| crystal | symmetry | system | functional | remark | result | measured |
|---|---|---|---|---|---|---|
| ordered BeSnP1.5As0.5 | C2, #5 | biaxial ε∥ = +2.4%, (001) plane | r2SCAN | - | lowest optical phonon frequency at Γ (imaginary shown as negative) 100.3 cm⁻¹ | - |
| Sc2Te2S | R-3m | - | vdW-DF-C09 | - | volume 24.3 A^3/atom | - |
| GaNbO4 | C2/m | - | M06 | - | calculated energy gap 6.01 eV | - |
| CoMn | P4/mmm, #123 | - | PET-OMat-S (machine-learned potential) | doubtful: it relaxed to a cell whose proportions differ from the given one's by over 8% | volume 10.7 A^3/atom | - |
| NbMo4Si | Amm2 | +2% uniaxial strain along [001], other dimensions held | r2SCAN | - | calculated energy gap 0.00 eV | - |
| RuRhSn4 | I422, #97 | - | SevenNet-0 (machine-learned potential) | - | maximum phonon frequency at Γ (simulation cell) 192.6 cm⁻¹; alloy formation enthalpy from the I4/mcm parent compounds RuSn2 and RhSn2 3.462 meV per atom | - |
| Ba2MgS3 | P-3m1 | on the lattice of Sr2MgS3 | PBEsol | without LO-TO splitting | ω_max(Γ) 325 cm⁻¹ | - |
| MoPt4 | I4/m, #87 | biaxial ε∥ = -1%, (001) plane | PET-OMat-S (machine-learned potential) | - | volume 15.3 A^3/atom | - |
| Fr2MoOBr5 | I4mm, #107 | - | HLE17 | - | calculated energy gap 1.74 eV | - |
| Ag3Te2 | P-3m1 | - | r2SCAN | - | cell parameter a 4.331 Å; unit-cell parameter c 7.588 Å; density ρ 7.799 g/cm³; average distance from each atom to its closest neighbor 2.891 Å | - |
| ZrNbCB | P4/mmm, #123 | - | PBEsol | - | density of states within about 0.2 eV of the Fermi energy 0.237 states/eV per atom; avg. Fermi velocity vF 4.272 10⁵ m/s; G_VRH 155.6 GPa; E_VRH 383.0 GPa; C11 417.4 GPa; C12 166.3 GPa | - |
| SrPb5Te6 | C2/m, #12 | biaxial ε∥ = +3%, (010) plane | HSE06 | - | calculated energy gap 1.55 eV | - |
| Ca2Au | I4/mmm | - | PBEsol | - | G_VRH 16.60 GPa; E_VRH 42.62 GPa; C11 63.13 GPa; C12 24.03 GPa; C13 20.66 GPa; C33 44.16 GPa | - |
| cubic Laves phase NdIr2 | - | - | MACE-MPA-0 (machine-learned potential) | - | volume 19.0 A^3/atom | volume 18.33 Å³/atom (diffraction) |
| NbAu3 | Pmmn, #59 | - | r2SCAN | - | B0 182 GPa | - |
| HfAuCuAl | F-43m, #216 | - | r2SCAN | - | density ρ 11.85 g/cm³; average distance from each atom to its closest neighbor 2.768 Å; cell parameter a 6.392 Å; mean distance between the gold site and the 8 closest atoms 2.768 Å | - |